{"formula": "SnGeO2", "sg": "P2_1/m, No. 11", "xc": "rev-vdW-DF2", "formation enthalpy [eV/atom]": -1.31}
{"formula": "CoFe", "sg": "Pm-3m", "case": "-1% uniaxial strain along [111]", "lab value": "unstrained CoFe (Pm-3m): volume = 11.66 Å³/atom (diffraction)", "xc": "EAM (force field)", "V/N [A^3/atom]": 11.3}